## 1T-SnS2
PBE+D3(BJ) results
volume: 22.5 Å³/atom

## tungsten titanium nitride WTiN (space group Pmn21)
PBEsol results
formation energy: -0.97 eV/atom

## C (space group R-3m), (0001) in-plane biaxial strain of -2.4%
LDA results
energy relative to the unstrained cell: 44.37 meV/atom
mean in-plane stress, positive in tension: -34.56 GPa

## GaAl2BN4 (space group I-42m), (100) in-plane biaxial strain of +0.8%
PBEsol results
lattice constant c: 8.386 Å
density: 4.190 g/cm³
mean distance to the nearest neighbour: 1.726 Å
shortest distance from Ga to its first shell of neighbours: 1.975 Å
longest distance from Ga to its first shell of neighbours: 1.975 Å
strain normal to the (100) plane: -0.772 %

## Ag (space group Fm-3m)
PBEsol results
density of states within about 0.2 eV of the Fermi level: 0.263 states/eV per atom
mean Fermi velocity: 14.16 10⁵ m/s
Drude plasma energy (mean over directions): 9.208 eV
resistivity times mean free path, ρλ (mean over directions): 8.337 10⁻¹⁶ Ω m²
lab value: plasma energy 8.9 eV (Drude fit to optical data)

## rhombohedral Al4C3, (0001) in-plane biaxial strain of -1%
MACE-MPA-0 (machine-learned potential) results
energy relative to the unstrained cell: 3.024 meV/atom
mean in-plane stress, positive in tension: -4.303 GPa

## LaAu2B2 (space group I4/mmm)
PBEsol results
lowest optical phonon at the zone centre (negative if imaginary): 44.41 cm⁻¹

## L12 TaRh3
PBEsol results
density of states within about 0.2 eV of the Fermi level: 0.518 states/eV per atom
mean Fermi velocity: 5.381 10⁵ m/s
shear modulus (Hill average): 171.7 GPa
Young's modulus (Hill average): 431.2 GPa
elastic constant C11: 463.8 GPa
elastic constant C12: 209.7 GPa

## LaGeSi (space group P63/mmc)
PET-OMAD-S (machine-learned potential) results
bulk modulus: 73 GPa

## MgZnO2 (space group P-4m2), -1.6% biaxial strain in the (100) plane
PBEsol results
Poisson's ratio (Hill average): 0.370
longitudinal speed of sound in a polycrystal: 6.686 km/s
transverse speed of sound in a polycrystal: 3.034 km/s
elastic Debye temperature: 449.8 K

## scandium indium nitride Sc2InN3 (space group I4/mmm), (001) in-plane biaxial strain of +0.75%
PBEsol results
energy relative to the unstrained cell: 1.461 meV/atom
mean in-plane stress, positive in tension: 2.811 GPa

## AlB2-type ZrB2
PBEsol results
volume: 10.1 Å³/atom
lab value: volume 10.18 Å³/atom (diffraction)

## ordered Ga0.5Al0.5N (space group P4/mmm), under uniaxial strain of -3% in the [001] direction
PBEsol results
energy relative to the unstrained cell: 8.193 meV/atom
uniaxial stress, positive in tension: -10.17 GPa

## periclase (MgO)
PBE0@PBE results
calculated band gap: 7.21 eV
lab value: band gap 7.77 eV (rocksalt, 300 K)

## zincblende AlAs (space group F-43m), (110) in-plane biaxial strain of -1.6%
PBEsol results
bulk modulus: 79 GPa
lab value: unstrained AlAs (zincblende, F-43m): bulk modulus 77 GPa

## zincblende GaP (space group F-43m), (001) in-plane biaxial strain of +0.5%
LDA results
volume: 20.0 Å³/atom
lab value: unstrained GaP (F-43m): volume 20.24 Å³/atom (diffraction)

## AlIn2N2P (space group I-4m2)
revTPSS results
formation energy: -0.26 eV/atom

## tantalum tungsten silicide TaWSi4 (space group P4/mmm)
PBE results
volume: 14.2 Å³/atom

## Al (space group Fm-3m), under uniaxial strain of -0.5% in the [110] direction
PBEsol results
volume: 16.1 Å³/atom
lab value: unstrained Al (Fm-3m): volume 16.41 Å³/atom (diffraction)

## double perovskite Ba2InNbO6
PBEsol results
calculated smallest direct gap: 3.682 eV

## MgCd5 (space group P-62m)
PBEsol results
density of states within about 0.4 eV of the Fermi level: 0.270 states/eV per atom
highest zone-centre vibration of the computed cell: 203.9 cm⁻¹
energy of mixing from Cd and Mg in the P63/mmc structure: -50.13 meV/atom

## CdPbSnSe3 (space group P3m1)
PBEsol results
shear modulus (Hill average): 24.12 GPa
Young's modulus (Hill average): 63.80 GPa
elastic constant C11: 91.70 GPa
elastic constant C12: 43.25 GPa
elastic constant C13: 47.39 GPa
elastic constant C33: 80.54 GPa

## hcp Lu, at p = 4 GPa
PET-MAD-S 1.6 (machine-learned potential) results
volume: 25.9 Å³/atom
lab value: Lu (P63/mmc) at ambient pressure: volume 29.50 Å³/atom (diffraction)

## alpha-Ta, at p = 4.5 GPa
PBE results
density of states within about 0.2 eV of the Fermi level: 1.310 states/eV per atom
mean Fermi velocity: 6.073 10⁵ m/s
Drude plasma energy (mean over directions): 8.977 eV
resistivity times mean free path, ρλ (mean over directions): 4.188 10⁻¹⁶ Ω m²
lab value: Ta (Im-3m) at ambient pressure: plasma energy 7.2 eV (295 K, Drude fit)

## Pt3Ni2 (space group P-3m1), on the lattice of Al3Ni2
PBE results
density of states within about 0.2 eV of the Fermi level: 1.766 states/eV per atom

## Rh-Ni-Ag compound RhNiAg2 (space group P4/mmm)
MACE-MPA-0 (machine-learned potential) results
bulk modulus: 122 GPa

## lanthanum silver boride LaAg3B2 (space group P6/mmm)
PBE results
density of states within about 0.2 eV of the Fermi level: 0.510 states/eV per atom

## anti-CdI2-type Ta2C, at p = 3 GPa
MACE-MPA-0 (machine-learned potential) results
volume: 13.7 Å³/atom
lab value: Ta2C (P-3m1) at ambient pressure: volume 13.77 Å³/atom (293 K, diffraction)

## rocksalt LaSe (space group Fm-3m)
PBEsol results
elastic constant C44: 16.62 GPa
Drude plasma energy (mean over directions): 5.502 eV
resistivity times mean free path, ρλ (mean over directions): 11.72 10⁻¹⁶ Ω m²
Poisson's ratio (Hill average): 0.304
longitudinal speed of sound in a polycrystal: 4.328 km/s
transverse speed of sound in a polycrystal: 2.295 km/s

## zirconium tantalum carbide ZrTaC2 (space group P4/mmm)
r2SCAN results
formation energy: -0.91 eV/atom

## rocksalt NaCl (space group Fm-3m), at p = 6 GPa
PBEsol results
volume: 18.7 Å³/atom
lab value: NaCl (Fm-3m) at ambient pressure: volume 22.19 Å³/atom (diffraction)

## beta-Sn (space group I41/amd), +2% biaxial strain in the (001) plane, other dimensions held
PBEsol results
resistivity at 300 K: 11.5 μΩ cm
lab value: unstrained Sn (I41/amd): resistivity 11.4 μΩ cm (293 K)